Calculated properties

With PET-OMat-S (machine-learned potential), we obtain for ZnCoAuHf (F-43m) (remark: not the ground state) a volume of 16.0 A^3/atom.
With SevenNet-l3i5 (machine-learned potential), we obtain for Ga<sub>2</sub>CoFe (C2/m) a volume of 12.3 A^3/atom.
With SevenNet-0 (machine-learned potential), we obtain for V5Si (R-3m) a volume of 13.3 A^3/atom.
With PET-OMat-S (machine-learned potential), we obtain for Hf2CuIn (P4/mmm) a lowest zone-center optical phonon frequency (negative if imaginary) of 72.84 cm-1.
Calculations on B<sub>4</sub>P<sub>3</sub>Sb (P3m1) (+1% uniaxial strain along [1-100]) with PET-OMat-S (machine-learned potential) yield an E(ε) − E(0) of 1.114 meV/atom and an axial stress under uniaxial loading (tensile positive) of 2.713 GPa.
With DFT (LDA), we obtain for Re<sub>3</sub>S<sub>3</sub>Se<sub>2</sub>Te (P3m1) (remark: doubtful) a volume of 18.5 A^3/atom.
With DFT-HSE06, we obtain for Ag<sub>4</sub>Au<sub>3</sub> (Immm) a calculated VBM–CBM gap of 0.00 eV.
Calculations on Mg2ZnO3 (Immm) (+1.2% shear strain between [010] and [100]) with PET-MAD-S 1.6 (machine-learned potential) yield an E(ε) − E(0) of 0.568 meV/atom and a shear stress component of 1.591 GPa.
Calculations on CoTi<sub>4</sub>P (I422) with DFT-HSE06 yield a formation enthalpy of -0.57 eV atom⁻¹.
With DFT (LDA), we obtain for Al<sub>3</sub>P<sub>2</sub>As (I-4m2) (-0.5% biaxial strain in the (110) plane) an E(ε) − E(0) of 0.420 meV/atom and a mean in-plane stress (negative in compression) of -0.628 GPa.
Calculations on 1T-VSe<sub>2</sub> (P-3m1) (+4.5% shear strain between [1-100] and [11-20]) with r²SCAN+D3(BJ) yield a lowest zone-center optical phonon frequency (negative if imaginary) of 140.9 cm-1.
Calculations on Ge6SiC (R3m) (-1% uniaxial strain along [0001]) with DFT-PBEsol (remark: without LO-TO splitting) yield a highest phonon wavenumber at q = 0 (without LO–TO splitting) of 738 cm-1.
Calculations on orthorhombic CaGeO<sub>3</sub> perovskite with DFT-r2SCAN yield a lowest zone-center optical phonon frequency (negative if imaginary) of 149.8 cm-1, an average ε<sub>∞</sub> of 4.076 and a long-wavelength index of refraction (isotropic average) of 2.019.
Calculations on YCa<sub>3</sub> (Pm-3m) with WC yield a lowest zone-center optical phonon frequency (negative if imaginary) of 123.2 cm-1.
With DFT-HSE06, we obtain for In<sub>2</sub>LiSbTe<sub>2</sub> (I-4m2) (+0.75% biaxial strain in the (110) plane) (remark: without LO-TO splitting) a highest phonon wavenumber at q = 0 (without LO–TO splitting) of 305 cm-1.
Calculations on Nb<sub>3</sub>Se (Pm-3n) with DFT-r2SCAN yield a volume of 17.0 A^3/atom.
With TASK, we obtain for SnCd<sub>2</sub>Se<sub>3</sub>S (Cm) an electron effective mass of 0.30 m0.
With DFT-PBEsol, we obtain for CaHe2TiF6 (Fm-3m) a lowest zone-center optical phonon frequency (negative if imaginary) of 53.35 cm-1, an average ε<sub>∞</sub> of 2.198, a long-wavelength index of refraction (isotropic average) of 1.482 and an optical anisotropy Δn (n<sub>e</sub> − n<sub>o</sub>) of 0.000.
With MS-B86bl, we obtain for Co4CuAgAl4 (Pm) a magnetic moment per atom of 0.41 μB/atom.
With PET-OMat-S+D3(BJ) (machine-learned potential), we obtain for cubic SnCa<sub>2</sub> (Fm-3m) (-1% uniaxial strain along [001]) a volume of 34.4 A^3/atom.
With r²SCAN+D3(BJ), we obtain for TiSe2 (P63mc) a lowest zone-center optical phonon frequency (negative if imaginary) of 22.37 cm-1.
With DFT-PBEsol, we obtain for ordered In<sub>0.2</sub>Ga<sub>0.4</sub>Al<sub>0.4</sub>As (I-4m2) (+3% uniaxial strain along [110], other dimensions held) a lowest zone-center optical phonon frequency (negative if imaginary) of 50.43 cm-1.
Calculations on Cu<sub>5</sub>Ge (R32) with PET-OMat-S (machine-learned potential) yield a shear modulus (VRH average) of 39.81 GPa, a Young's modulus (Voigt–Reuss–Hill average) of 108.2 GPa, an elastic stiffness constant C<sub>11</sub> of 177.6 GPa, an elastic stiffness constant C<sub>12</sub> of 119.0 GPa, an elastic stiffness constant C<sub>13</sub> of 83.93 GPa and an elastic stiffness constant C<sub>33</sub> of 218.3 GPa.
With r²SCAN+D3(BJ), we obtain for PbPdS<sub>4</sub> (C2/m) a lowest zone-center optical phonon frequency (negative if imaginary) of 85.24 cm-1.
Calculations on NbCsOBrCl<sub>3</sub> (P1) with DFT-PBEsol yield a bulk modulus of 8 GPa.
With DFT-r2SCAN, we obtain for NiSnSb (R-3m) an a-axis length of 4.524 Å, a length of lattice vector c of 21.14 Å, a density of 7.955 g/cm^3 and a mean nearest-neighbor separation of 2.670 Å.
With DFT-PBEsol, we obtain for ordered AlP<sub>0.5</sub>As<sub>0.25</sub>Sb<sub>0.25</sub> (Pmm2) (at 1 GPa) a calculated VBM–CBM gap of 0.38 eV.
Calculations on B6Sb5P (P31m) (+1.5% shear strain between [11-20] and [0001]) with DFT-PBEsol yield a calculated VBM–CBM gap of 0.69 eV.
Calculations on rutile SnO<sub>2</sub> (P4<sub>2</sub>/mnm) (+1.5% shear strain between [001] and [110]) with HSEsol yield a calculated minimum direct band gap of 2.673 eV. When unstrained SnO2 (P42/mnm) is measured, the band gap is 3.6 eV (300 K, optical).
Calculations on GaNbSc (P4/nmm) with DFT-r2SCAN yield a c-axis resistivity–mean free path product of 182.3 10⁻¹⁶ Ω m².
Calculations on Sn<sub>3</sub>NO<sub>4</sub>F<sub>3</sub> (R3) with DFT-r2SCAN yield a density of 4.247 g/cm^3, a mean nearest-neighbor separation of 1.767 Å, an a-axis length of 11.29 Å, a length of lattice vector c of 5.219 Å and a mean distance between the nitrogen site and the 4 closest atoms of 1.574 Å.
Calculations on Ti4Cu (I4/m) with DFT-PBEsol yield a lowest zone-center optical phonon frequency (negative if imaginary) of 95.79 cm-1.